Simulation summary

When FeCoB2 (space group P21/m) (-1.6% biaxial strain in the (001) plane) is calculated with PBE, the volume per atom is 7.7 Å3/atom. When AgCl (space group P63mc) is calculated with revPBE, the volume per atom is 29.5 Å3/atom. In experiments on AgCl (Fm-3m), the volume is 21.33 Å³/atom (diffraction). We ran PET-OMAD-S (machine-learned potential) on CdMgSeTe (space group P4/mmm) and found that its volume per atom is 24.1 Å3/atom. When K2PSbSn2 (space group No. 156) is calculated with PET-MAD-S 1.6 (machine-learned potential), the volume per atom is 33.0 Å3/atom. When AsIn3P2 (space group No. 44) is calculated with GFN1-xTB (tight binding), the volume per atom is 27.0 Å3/atom. When B3CoNi2 (space group No. 12) (at 6 GPa) is calculated with r2SCAN, the volume per atom is 7.7 Å3/atom. When cubic BaSnO3 (space group Pm-3m) is calculated with PBEsol, the volume per atom is 14.7 Å3/atom. Measurements on it find a volume of 13.87 Å³/atom (diffraction). When TaNb5Mo6Al4 (space group C2) (-2.4% biaxial strain in the (001) plane) is calculated with SevenNet-l3i5 (machine-learned potential), the volume per atom is 16.0 Å3/atom. When W2SeTe3 (space group P-3m1) is calculated with rev-vdW-DF2, the volume per atom is 24.2 Å3/atom. When As2Co2H2O10Pb (space group No. 12) is calculated with PBE, the volume per atom is 11.3 Å3/atom. When HfO4Si (space group No. 65) (+1.2% biaxial strain in the (001) plane) is calculated with PET-MAD-S 1.6 (machine-learned potential), the volume per atom is 10.3 Å3/atom. When unstrained HfO4Si (I41/amd) is measured, the volume is 10.73 Å³/atom (diffraction). We ran RPBE on Ba2HfO6Zr (space group No. 123) and found that its volume per atom is 15.4 Å3/atom.